Compound & Symmetry & Case & Theory & Remark & Result & measured \\
\hline
GdCoAl₄ & Cmcm, #63 & - & r2SCAN & - & largest atomic magnetic moment 7.12 μB; μ_0M_s 0.00 T; magnitude of the spin polarisation of the Fermi-level density of states 0.00 %; energy of the lowest non-ferromagnetic order relative to the ferromagnetic state -17 meV per magnetic atom & - \\
CeFe4Sb12 & Im-3 & - & r2SCAN & - & theoretical bandgap energy 0.00 eV & - \\
Ti₄CrCuGe₅ & I222, #23 & - & PBEsol+DMFT at 600 K with a fixed double counting, paramagnetic & - & DMFT gap in the paramagnetic phase 0.0 eV; DFT+DMFT mass enhancement factor 1.37; coefficient of the T-linear electronic heat capacity per formula unit in DMFT 26.4 mJ/(mol K²); instantaneous local moment (DFT+DMFT) 2.272 μB; long-time μ_loc (DMFT) 0.90 μB & - \\
K2BiF5 & Pnma & (011) surface & r2SCAN+rVV10 & - & surface energy 0.36 J/m² & - \\
barium trisulfide & P4̄2₁m, #113 & - & the RPA on formation and cohesion (on r2SCAN's orbitals) & - & E_coh (RPA) 3.81 eV atom⁻¹; ACFDT-RPA formation energy -1.31 eV atom⁻¹ & - \\
KCu4As2 & R-3m & - & r2SCAN & - & incompressibility 61 GPa & - \\
BaUSi₂O₈ & Cmcm, #63 & - & r2SCAN & - & volumetric mass density 5.19 g/cc; energy relative to competing phases 6 meV per atom; cohesive energy (E_coh) 6.52 eV atom⁻¹ & - \\
Cs2NaVO4 & P21/m & - & the RPA on the volume (on PBEsol's orbitals) & - & V0 (RPA) 19.33 Å³/atom & volume = 20.14 Å³/atom (diffraction) \\
Cu₂HgSnTe₃Se & Cm, #8 & - & r2SCAN & - & net magnetic moment μ 0.00 μ_B/atom & - \\
LiCdSb & P63mc & (10-10) surface & r2SCAN & may be polar & surface energy 0.60 J/m² & - \\
Ti2ZnN & P63/mmc & double counting: fixed, bands: pbesol, kelvin: 600 & PBEsol+DMFT at 600 K with a fixed double counting, paramagnetic & - & DMFT gap in the paramagnetic phase 0.0 eV; DFT+DMFT mass enhancement factor 1.17; coefficient of the T-linear electronic heat capacity per formula unit in DMFT 5.7 mJ/(mol K²); largest long-lived local moment along one axis in paramagnetic DMFT 0.09 μB; max. local √⟨m_z²⟩ (DMFT) 1.57 μB & - \\
(210)-oriented Cs₂WSe₄ surface & Pnma, #62 & - & r2SCAN+rVV10 & - & surface energy 0.24 J/m² & - \\